First-principles data

Q: What does TPSS give for the Co-Mn compound CoMn [Pm-3m, cubic]?
A: The density of states within about 0.2 eV of the Fermi level is 0.826 states/eV per atom, the mean Fermi velocity is 3.198 10⁵ m/s, the spin polarisation near the Fermi level is 81.49 % and the largest spin moment on one atom is 2.804 μB.

Task: estimate the MACE-MPA-0 (machine-learned potential) result for Sn2BiTaO6 [Pmm2] (remark: doubtful: it includes the strain energy of another functional's geometry).
Answer: formation energy -1.84 eV per atom

Task: estimate the PBE result for orthorhombic TiNiSi.
Answer: volume 13.3 Å³ per atom
When it is measured, the volume is 13.19 Å³/atom (diffraction).

Q: What does PBEsol give for cobalt nickel silicide (CoNiSi2) [Pmc21, orthorhombic] (-0.8% isotropic strain within the (001) plane)?
A: The longest distance from Ni to its first shell of neighbours is 2.698 Å and the strain normal to the (001) plane is 0.768 %.

Task: estimate the LDA result for the Pt-Cd-Zn compound PtCd2Zn [P4/mmm, tetragonal] (under uniaxial strain of +2% in the [001] direction, other dimensions fixed).
Answer: density of states within about 0.2 eV of the Fermi level 0.344 states/eV per atom, mean Fermi velocity 9.635 10⁵ m/s and uniaxial stress, positive in tension 3.264 GPa

Task: estimate the rSCAN result for ordered K0.5Na0.5Br [P-3m1, trigonal] (using the KAgBr2 cell parameters).
Answer: mean electron effective mass 0.35 electron masses

Q: What does HSE06@PBE give for indium aluminum oxide (InAlO3) [R3m, rhombohedral] (-3% isotropic strain within the (11-20) plane)?
A: The theoretical band gap is 3.96 eV.

Q: What does WC give for cobalt platinum nickel silicide (CoPt2Ni3Si6) [P4mm, tetragonal]?
A: The density of states within about 0.4 eV of the Fermi level is 0.294 states/eV per atom.

Q: What does PBEsol give for anatase (TiO2) (-1% isotropic strain within the (100) plane)?
A: The hole mass (harmonic mean over directions) is 1.389 m_e, the energy relative to the unstrained cell is 2.244 meV/atom and the mean in-plane stress, positive in tension is -3.146 GPa.
When unstrained TiO2 (anatase, I41/amd) is measured, the hole mass is 0.8 m_e (298 K).

Task: estimate the r2SCAN+rVV10 result for Ge2C3 [R3m] (at 8 GPa).
Answer: density of states within about 0.2 eV of the Fermi level 0.149 states/eV per atom

Task: estimate the revPBE result for BN [F-43m, cubic] (under 3 GPa pressure).
Answer: hole mass (harmonic mean over directions) 0.525 m_e

Q: What does PBEsol give for LiCuGa2S4 [Ama2]?
A: The volume is 18.8 Å³ per atom.

Task: estimate the LAK result for GeSi3O8 [C2] (+1% biaxial strain in the (001) plane).
Answer: hole mass (harmonic mean over directions) 2.424 m_e

Task: estimate the PBE result for cadmium mercury zinc selenide (Cd5HgZn2Se8) [P3m1, trigonal] (under uniaxial strain of +2% in the [0001] direction, other dimensions fixed).
Answer: mean distance to the nearest neighbour 2.636 Å, shortest distance from Cd to its first shell of neighbours 2.678 Å and longest distance from Cd to its first shell of neighbours 2.716 Å

Q: What does LDA give for barium tin sulfide (BaSnS2) [P21/c, monoclinic] (remark: doubtful: it includes the strain energy of another functional's geometry)?
A: The formation energy is -1.41 eV per atom.

Q: What does PBEsol give for zinc tin aluminum oxide (ZnSnAl4O8) [C2/m, monoclinic]?
A: The formation energy is -2.31 eV per atom.

Task: estimate the r2SCAN result for Co4InTl [P-6m2].
Answer: density of states within about 0.2 eV of the Fermi level 1.180 states/eV per atom, spin polarisation near the Fermi level -73.21 % and largest spin moment on one atom 1.939 μB

Q: What does PBE+U give for Mn2SeSO8 [Amm2, orthorhombic] (+1% isotropic strain within the (001) plane)?
A: The largest spin moment on one atom is 4.685 μB.

Q: What does PBEsol give for Cu2GaAlO4 [Pnnm]?
A: The longest distance from Ga to its first shell of neighbours is 1.994 Å.

Task: estimate the LDA result for the Na-In compound NaIn [Pm-3m, cubic].
Answer: density of states within about 0.2 eV of the Fermi level 0.522 states/eV per atom and mean Fermi velocity 10.63 10⁵ m/s

Task: estimate the PBEsol result for tetragonal rutile SnO2.
Answer: theoretical band gap 1.01 eV
When it is measured, the band gap is 3.54 eV (rutile, 298 K, direct).

Task: estimate the HSE06@PBE result for ordered AlP0.25As0.75 [P-43m, cubic] (uniaxial [001] strain of +1%).
Answer: theoretical smallest direct gap 1.961 eV

Q: What does PET-MAD-S 1.6 (machine-learned potential) give for TaMo3S2Te6 [P-6m2, hexagonal] (remark: doubtful: it includes the strain energy of another functional's geometry)?
A: The formation energy is -0.43 eV per atom.

Q: What does SevenNet-0 (machine-learned potential) give for ruthenium niobium oxide (RuNb3O8) [R-3, rhombohedral]?
A: The volume is 10.9 Å³ per atom.